First-principles data

[GGA-PBE] trigonal NbMoN₂ (P3̄m1, no. 164), (0001) plane strained biaxially by +1.6%: theoretical band-gap energy = 0.00 eV
[LDA] Ba2TiMoO6 (Fm-3m) (remark: doubtful: it includes the strain energy of another functional's geometry): E_f = -3.12 eV per atom
[GGA-PBE] Ti₂InC MAX phase: electronic DOS in a window of about ±0.2 eV centered on the Fermi energy = 0.317 states/eV per atom
[HSE06] tetragonal Pb₃ZrTi₂O₉ (P4mm, no. 99), (001) plane strained biaxially by +3%: theoretical band-gap energy = 2.99 eV
[PET-OMAD-S (machine-learned potential)] rhombohedral SbAlNP (R3m, no. 160) (remark: without LO-TO splitting): maximum zone-center phonon frequency (no LO-TO splitting) = 646 cm-1
[GGA-PBE] tetragonal ScAg₂ (I4/mmm, no. 139), uniaxial strain ε = +1.5% along [110]: average transverse strain = -0.264 %
[r²SCAN] monoclinic ordered Sn₀.₂₅Si₀.₇₅O₂ (C2/m, no. 12): E_f = -2.53 eV per atom
[GGA-PBEsol] CsCl-type cesium bromide (Pm3̄m, no. 221): atomic volume = 38.3 A^3/atom
[LDA] monoclinic Ti₃SnO₈ (C2/m, no. 12): atomic volume = 10.6 A^3/atom
[PBE0@PBE] monoclinic CdZnNb₂S₇ (C2, no. 5), (001) plane strained biaxially by +1.5%, remaining dimensions unchanged: theoretical band-gap energy = 2.32 eV
[LDA] Pb3HfNb2O9 (Cmmm), +1% biaxial strain in the (100) plane: cell length a = 5.656 Å, b-axis lattice constant = 17.23 Å, unit-cell edge length c = 4.072 Å, crystal density = 9.459 g/cm^3, average nearest-neighbor distance = 2.171 Å, minimum first-shell distance around O = 1.983 Å
[PET-OMat-S (machine-learned potential)] monoclinic Mo₃Ru₃Al₅ (Cm, no. 8), (001) plane strained biaxially by +2.4%, remaining dimensions unchanged: E(ε) − E(0) = 16.81 meV/atom, avg. in-plane stress (+ = tension) = 7.147 GPa
[GGA-PBEsol] LaPt5 (P6/mmm), -1.6% uniaxial strain along [1-100]: atomic volume = 18.2 A^3/atom [expt.: unstrained LaPt5 (P6/mmm): volume = 18.42 Å³/atom (diffraction)]
[LDA] cubic platinum disulfide (PtS₂) (Pa3̄, no. 205): electronic DOS in a window of about ±0.4 eV centered on the Fermi energy = 0.641 states/eV per atom
[HSE06@PBE] trigonal MgZn₂O₃ (P3̄m1, no. 164): theoretical Eg^dir = 3.744 eV [expt.: MgZn2O3 (alloy, P63mc): band gap = 3.99 eV (film, optical transmission)]
[r²SCAN] LiNO3 (R-3c): lowest optical phonon frequency at Γ (imaginary shown as negative) = 137.7 cm-1, ⟨ε∞⟩ = 2.560, mean long-wavelength refractive index = 1.600, linear birefringence (e-ray index minus o-ray index) = -0.265 [expt.: refractive index = 1.737 (trigonal, at 589 nm, greatest principal value)]
[PET-OMat-S (machine-learned potential)] orthorhombic chromium monoboride (CrB) (Cmcm, no. 63), uniaxial strain ε = -2% along [010]: lowest optical phonon frequency at Γ (imaginary shown as negative) = 280.5 cm-1
[PBE+D3(BJ)] monoclinic ordered Mg₀.₅Cd₀.₅Cl₂ (P2/m, no. 10): cell length a = 6.230 Å, b-axis lattice constant = 3.727 Å, unit-cell edge length c = 6.506 Å, crystal density = 3.261 g/cm^3, average nearest-neighbor distance = 2.537 Å, cell angle beta (conventional cell) = 110.2 deg
[r²SCAN+rVV10] rhombohedral VCr₂AlO₆ (R3, no. 146), (0001) plane strained biaxially by +1% (remark: not the ground state): theoretical band-gap energy = 0.95 eV
[GGA-PBEsol] tetragonal FeCo₄ (I4/mmm, no. 139), uniaxial strain ε = +2% along [100]: unit-cell edge length c = 17.30 Å, crystal density = 9.107 g/cm^3, average nearest-neighbor distance = 2.425 Å, minimum first-shell distance around Co = 2.417 Å, longest Co bond length in the first coordination shell = 2.507 Å, average transverse strain = -0.570 %
[GGA-PBEsol] monoclinic RuIr₃Si₈ (C2/m, no. 12): crystal density = 8.237 g/cm^3, average nearest-neighbor distance = 2.442 Å, cell length a = 13.31 Å, b-axis lattice constant = 3.991 Å, unit-cell edge length c = 6.954 Å, cell angle beta (conventional cell) = 99.92 deg
[GGA-PBE] Hf2Zr3N5 (R-3m), +1.5% biaxial strain in the (0001) plane: atomic volume = 12.2 A^3/atom
[GGA-PBEsol] Sn₂SbPCl₂, two-dimensional structure (remark: doubtful): ionization potential (IP) = 5.12 eV
[PET-OMat-S (machine-learned potential)] trigonal AlNbC₂ (P3m1, no. 156): lowest optical phonon frequency at Γ (imaginary shown as negative) = 123.2 cm-1
[r²SCAN] TiNbRu2 (Fm-3m), at 15 GPa (remark: without LO-TO splitting): maximum zone-center phonon frequency (no LO-TO splitting) = 240 cm-1
[SevenNet-l3i5 (machine-learned potential)] orthorhombic ordered CaZr₀.₅Ti₀.₅O₃ (Pmm2, no. 25) (remark: doubtful: it relaxed to a cell whose proportions differ from the given one's by over 8%): atomic volume = 14.0 A^3/atom
[LDA] hexagonal TiMoN₂ (P6₃/mmc, no. 194), (0001) plane strained biaxially by -1%: electronic DOS in a window of about ±0.2 eV centered on the Fermi energy = 0.360 states/eV per atom, E(ε) − E(0) = 4.545 meV/atom, avg. in-plane stress (+ = tension) = -7.791 GPa
[GGA-PBE] δ-MoN (P63mc), -1% uniaxial strain along [0001]: cell length a = 5.764 Å, unit-cell edge length c = 5.616 Å, crystal density = 9.042 g/cm^3, average nearest-neighbor distance = 2.146 Å, minimum first-shell distance around Mo = 2.133 Å, longest Mo bond length in the first coordination shell = 2.219 Å [expt.: unstrained MoN (hexagonal, N superlattice, P63mc): a = 5.725, c = 5.608 Å; unstrained MoN (phase not stated): density = 9180 kg/m³]
[LAK] rhombohedral MgCoO₂ (R3̄m, no. 166): net magnetic moment μ = 0.75 μB per atom
[MACE-MPA-0 (machine-learned potential)] rhombohedral TiBi₂AlO₆ (R3, no. 146): c44 = 39.99 GPa, νH = 0.334, longitudinal acoustic velocity (polycrystalline average) = 4.589 km s⁻¹, speed of sound (shear waves, polycrystal) = 2.291 km s⁻¹, elastic-constant Debye temperature TD = 333.8 K
[PBE0@PBE] monoclinic ZnGa₆SiN₈ (Pm, no. 6), pressure: 12 GPa: theoretical band-gap energy = 4.26 eV
[Stillinger-Weber (force field)] trigonal ordered Cd₀.₅Hg₀.₅S (P3m1, no. 156), (0001) plane strained biaxially by +0.75%: lowest optical phonon frequency at Γ (imaginary shown as negative) = 74.28 cm-1